At the DFT-PBEsol level, cubic PtMn (space group No. 221) (lattice parameters set to NiMn values) (remark: without LO-TO splitting) shows an ω_max(Γ) of 290 cm^-1.
At the DFT-r2SCAN level, BaAuCu (space group P-6m2) shows a ΔH_f of -0.5 eV/atom.
According to DFT-PBEsol, monoclinic Ga₂B₂AsP₃ (space group No. 6) (remark: doubtful: the gap is so narrow that the bands may be inverted) has a reciprocal of the direction-averaged inverse hole effective mass of 0.333 m_e.
At the PBEsol on HSE06 bands + SOC level, orthorhombic ScSbO₄ (space group No. 65) (-2% isotropic strain within the (010) plane) shows a mean mobility of electrons over crystal directions at 300 K of 179.6 cm²/(V s), an average electron mobility in the strained plane at 300 K of 213.6 cm²/(V s) and an electron mobility μ_⊥ (perpendicular to the strained plane, T = 300 K) of 111.8 cm²/(V s).
At the DFT (LDA) level, rhombohedral Li₄BaSb₂ (space group No. 166) (remark: doubtful: it includes the strain energy of another functional's geometry) shows a ΔH_f of -0.8 eV/atom.
According to SevenNet-0 (machine-learned potential), rhombohedral CdHgZn₂S₄ (space group No. 160) (remark: without LO-TO splitting) has an ω_max(Γ) of 303 cm^-1.
At the DFT-r2SCAN level, tetragonal Y₂ZrP₃ (space group No. 139) shows a ΔH_f of -1.7 eV/atom.
At the DFT-HSE06 level, cubic Rb₃TeF (space group No. 221) (+3% isotropic strain within the (001) plane) shows a lowest q = 0 optical phonon frequency ν_opt (minus sign if imaginary) of 38.70 cm^-1.
According to DFT-PBEsol, tetragonal MgAg₂SiSe₄ (space group No. 82) has a theoretical minimum direct band gap of 1.073 eV.
At the PET-OMat-S (machine-learned potential) level, trigonal cesium hexachloroplutonate(IV) (space group No. 164) (+0.8% isotropic strain within the (112̄0) plane) (remark: without LO-TO splitting) shows an ω_max(Γ) of 279 cm^-1.
At the HSE12+SOC level, orthorhombic SrBiAgSe₃ (space group No. 63) shows a theoretical minimum direct band gap of 1.226 eV.
According to GFN1-xTB (tight binding), hexagonal elemental rhodium (space group No. 194) (-1% isotropic strain within the (0001) plane) has a total energy per atom referenced to zero strain of 2.017 meV/atom and a mean in-plane stress σ_∥ (positive = tensile) of -3.300 GPa.
At the DFT-r2SCAN level, rhombohedral Sc₂In₂AlN₅ (space group No. 166) shows an electron effective mass m* of 0.48 m_e.
According to HISS+SOC, orthorhombic MoCo₂ (space group No. 63) (at 5 gigapascals) has a near-Fermi-level density of states (DOS, window half-width ≈ 0.2 eV) of 0.483 states/eV per atom.
At the AM05 level, ZrAuGa (space group C2/m) (remark: doubtful: it includes the strain energy of another functional's geometry) shows a ΔH_f of -0.6 eV/atom.
According to DFT-r2SCAN, tetragonal WCu₂Ag (space group No. 123) (lattice parameters set to WPd₂Ag values) has a near-Fermi-level density of states (DOS, window half-width ≈ 0.2 eV) of 0.523 states/eV per atom, a ⟨v_F⟩ of 4.736 10⁵ m/s, an isotropically averaged Drude plasma energy of 5.431 eV, an ab-plane unscreened plasma frequency of 6.024 eV, a Drude plasma frequency for light polarized along c of 3.989 eV and a bulk resistivity × MFP, directional mean of 11.21 10⁻¹⁶ Ω m².
According to TASK, monoclinic NiC₂N₂SeS (space group No. 8) has a highest spin moment of any atom of 1.465 μ_B.
According to DFT-r2SCAN, tetragonal FrCsAt₂ (space group No. 123) (-1.6% isotropic strain within the (001) plane) has a static dielectric constant κ of 7.
According to DFT-PBEsol, AgIn3As2Se2 (space group P-4m2) has a C44 of 24.44 GPa, a polycrystalline Poisson's ratio ν (Hill average) of 0.343, a longitudinal sound velocity v_l (polycrystalline) of 3.761 km s⁻¹, a transverse wave speed c_T in a polycrystalline solid of 1.838 km s⁻¹ and a Debye temperature from elastic constants of 202.9 K.
Measurements on VRh (P4/mmm) find a volume of 13.58 Å³/atom (diffraction). At the r2SCAN+SOC level, monoclinic VRh (space group No. 10) shows a cell volume per atom of 13 Å^3/atom.
At the DFT-r2SCAN level, Hf2Ru (space group I4/mmm) shows a cell volume per atom of 18 Å^3/atom.
At the EAM (force field) level, cubic Ta₃Ni (space group No. 223) shows a lowest q = 0 optical phonon frequency ν_opt (minus sign if imaginary) of 39.00 cm^-1.
According to DFT-r2SCAN, rhombohedral Sc₄In₃N₇ (space group No. 160) (under uniaxial strain of -4.5% in the [0001] direction, other dimensions fixed) (remark: without LO-TO splitting) has an ω_max(Γ) of 671 cm^-1.
According to r2SCAN+D3(BJ), TaPt6Al (space group P4/mmm) has a near-Fermi-level density of states (DOS, window half-width ≈ 0.2 eV) of 0.185 states/eV per atom.